First-principles data

According to r2SCAN meta-GGA, yttrium oxyfluoride (YOF) [#61] has an E_f of -4.19 eV/atom. In experiments on YOF (R-3m), the formation enthalpy is -1235 kJ/mol (powder, 298 K, oxide melt drop solution calorimetry).
At the r2SCAN meta-GGA level, IrSc3C4 [#71] shows an E_f of -0.62 eV/atom.
At the r²SCAN+U level, sodium manganese silicate (Na2MnSiO4) [#7] shows an E_f of -2.48 eV/atom.
According to r²SCAN+rVV10, 3R-Lu2CCl2 has an E_f of -1.88 eV/atom.
According to r2SCAN meta-GGA, K2TiSi3O9 [P63/m] has an E_f of -2.97 eV/atom. Experiment gives K2TiSi3O9 (P63/m) a formation enthalpy of -4395.1 kJ/mol (wadeite, 298 K, drop-solution calorimetry).
At the r²SCAN+rVV10 level, mercurous sulfate (Hg2SO4) [#13] shows an E_f of -1.08 eV/atom. In experiments on it, the formation enthalpy is -741.99 kJ/mol, or -1.0986 eV/atom (298 K).
According to r2SCAN meta-GGA, BiAlF6 [R-3] has an E_f of -3.19 eV/atom.
According to r²SCAN+U+rVV10, titanium(III) oxychloride (TiOCl) [#59] has an E_f of -2.66 eV/atom. In the lab, TiOCl (Pmmn) shows a formation enthalpy of -180 kcal/mol, or -2.6 eV/atom (298 K).
According to r2SCAN meta-GGA, U3CaK4O12 [#229] has an E_f of -3.06 eV/atom.
According to r2SCAN meta-GGA, α-tungsten carbide has an E_f of -0.18 eV/atom. In experiments on it, the formation enthalpy is -39 kJ/mol (298 K).
At the r²SCAN+rVV10 level, neptunium trichloride (NpCl3) [#176] shows an E_f of -2.53 eV/atom. As measured, it has a formation enthalpy of -904 kJ/mol (hexagonal, 298 K).
According to r2SCAN meta-GGA, AgLaCaF6 [#143] has an E_f of -3.66 eV/atom.